Computed values

r2SCAN run on cubic ReO3 in Pm-3m finished: V/N = 13 Å³/atom; vs measured: volume 13.02 Å³/atom (diffraction)
HISS run on Fe1 Ga2 Te4 in P-42m, -1.2% axial strain in the [001] direction (remark: not the ground state) finished: largest single-site spin moment (m_max) = 3.666 μB, energy relative to the unstrained structure = 0.561 meV/atom, uniaxial stress σ (positive in tension) = -0.484 GPa
r2SCAN+rVV10 run on Mo4 Nb1 Zr1 in P-3m1, lattice parameters set to WNbMo4 values finished: DOS near EF (about ±0.2 eV) = 0.602 states/eV per atom
r2SCAN+D4 run on Cd1 Cu1 La2 Si2 in P-6m2 finished: formation energy = -0.6 eV/atom
RPA@r2SCAN run on P2 Pt1 Si1 in P-4m2 finished: formation energy = -0.3 eV/atom
HISS run on Mo1 Pd1 Zr2 in P4/mmm finished: wavenumber of the lowest-lying optical phonon at the Brillouin zone centre (negative if imaginary) = 52.77 cm⁻¹
HSE06 run on Cu2 V1 W1 in Cmmm finished: V/N = 13 Å³/atom
r2SCAN+D4 run on Ba3 Mg4 O7 in Immm finished: DOS near EF (about ±0.4 eV) = 0.084 states/eV per atom